First-principles data

spinel copper(II) gallate by rVV10 => magnetic moment 0.14 μB per atom
AlGaMg6 (Amm2, orthorhombic) by DFT-r2SCAN (remark: doubtful) => DOS near E_F (about ±0.2 eV) 0.451 states/eV per atom
AlMo2 (I4/mmm, tetragonal) by DFT-r2SCAN => lattice parameter a 3.224 Å, lattice parameter c 8.919 Å, mass density 7.844 g cm⁻³, ⟨d_NN⟩ 2.675 Å
Al2CoY (Cmcm, orthorhombic), uniaxial [100] strain of +1.5%, laterally clamped by DFT-HSE06 => DOS near E_F (about ±0.2 eV) 0.513 states/eV per atom, energy relative to the unstrained structure 2.203 meV/atom, uniaxial tensile stress (negative in compression) 2.590 GPa
Nb3C2As (P63/mmc) by DFT-PBEsol => ρ(300 K) 55.8 μΩ cm
CuSnZr (P63mc, hexagonal), +1.5% biaxial strain parallel to (0001) by DFT-PBEsol => minimum optical phonon frequency ω_min at the Γ point (imaginary modes negative) 91.09 cm-1
orthorhombic black elemental phosphorus, -2.25% uniaxial deformation along [100] by SCAN+rVV10 => cell volume per atom 19.5 Å³/atom; vs experiment: unstrained P (Cmce): volume = 19.03 Å³/atom (293 K, diffraction)
NiRu2W (P4/mmm, tetragonal) by MACE-MPA-0 (machine-learned potential) => bulk modulus B 317 GPa
CsH4Po4Rb3 (Imm2, orthorhombic) by DFT-r2SCAN => cell volume per atom 35.0 Å³/atom
AgAlAuInS2Se2 (C2, monoclinic) by DFT-PBEsol => cell volume per atom 23.7 Å³/atom
Co8Ru (I4/mmm, tetragonal) by PBEsol+SOC => DOS near E_F (about ±0.2 eV) 1.427 states/eV per atom, maximum local spin moment 1.645 μB, maximum absolute local orbital moment 0.078 μB
LiNaNb2S6 (Pmm2, orthorhombic) by DFT-PBEsol => mass density 2.759 g cm⁻³, ⟨d_NN⟩ 2.329 Å, lattice parameter a 4.245 Å, lattice parameter b 9.369 Å, lattice parameter c 6.175 Å, mean distance between the S site and its first-shell neighbors 2.364 Å
K2ZrBr5I (I4mm) by DFT-r2SCAN (remark: without LO-TO splitting) => highest phonon wavenumber at q = 0 (without LO–TO splitting) 232 cm-1
NPtV3 (Pmmm, orthorhombic) by DFT-r2SCAN => cell volume per atom 11.9 Å³/atom
aluminum orthoniobate (AlNbO4) (Pnc2, orthorhombic), +2.4% uniaxial deformation along [100] by DFT-r2SCAN (remark: without LO-TO splitting) => highest phonon wavenumber at q = 0 (without LO–TO splitting) 874 cm-1
AgAlCuIn3 (I212121, orthorhombic) by DFT-r2SCAN => ΔH_f -0.03 eV/atom
W4GaGe (P4/mmm) by rSCAN => DOS near E_F (about ±0.2 eV) 0.743 states/eV per atom
RbK4AuSb2 (R-3m) by PBEsol+D4+SOC => electron effective mass m* 0.21 m0
Ag2HgSe2SiTe2 (Pc, monoclinic) by DFT-PBEsol => maximum phonon frequency at Γ (simulation cell) 401.6 cm-1, mixing enthalpy with respect to Pmn21 Ag2HgSiTe4 and Pmn21 Ag2HgSiSe4 3.971 meV/atom
NaH (Fm-3m) by GW (G0W0@PBE) => calculated band-gap energy 6.11 eV
cubic perovskite caesium magnesium chloride, at a pressure of 1 GPa by DFT-PBEsol => minimum optical phonon frequency ω_min at the Γ point (imaginary modes negative) 85.58 cm-1, mean high-frequency relative permittivity 3.137, static refractive index n(0) averaged over directions 1.771, birefringence (n_e − n_o) 0.000
BaVO2 (R-3m) by CHGNet 0.3.0 (machine-learned potential) (remark: not the ground state) => elastic constant C44 61.60 GPa, ν (Hill average) 0.293, longitudinal sound velocity v_l (polycrystalline) 5.124 km/s, polycrystalline transverse sound velocity 2.775 km/s, θ_D^el 373.0 K
BiO12Sc6Y (R-3, rhombohedral) by rVV10 => electron effective mass m* 3.68 m0
AgBr6Ca2Li (R3, rhombohedral), uniaxial [1-100] strain of +4.5%, laterally clamped by sX-LDA => calculated band-gap energy 4.28 eV
CoC2N2S2 (C2/m), at 2 GPa by rev-vdW-DF2 => magnetic moment 0.14 μB per atom
Cu3Si2 (R-3m, rhombohedral) by MS-PBEl => cell volume per atom 12.2 Å³/atom
C4SiTaZr2 (P3m1, trigonal), +3% biaxial strain parallel to (11-20) by SCAN => DOS near E_F (about ±0.2 eV) 0.396 states/eV per atom
C2Si5Sn7 (R3m, rhombohedral) by DFT-HSE06 => cell volume per atom 22.7 Å³/atom
CdSSeZn (Cm, monoclinic) by DFT-r2SCAN => cell volume per atom 23.9 Å³/atom
HfPtS4 (P-3m1, trigonal), +2% biaxial strain in (0001), no Poisson relaxation by optB88-vdW => energy relative to the unstrained structure 10.32 meV/atom, average of the two in-plane principal stresses (tension taken as positive) 3.809 GPa
AgCl4Cs5 (I4/mmm, tetragonal), +1.6% uniaxial deformation along [001] by r2SCAN+SOC => energy relative to the unstrained structure 0.922 meV/atom, uniaxial tensile stress (negative in compression) 0.397 GPa
BrCl3Na4 (Amm2, orthorhombic) by DFT-PBEsol => electron effective mass m* 0.47 m0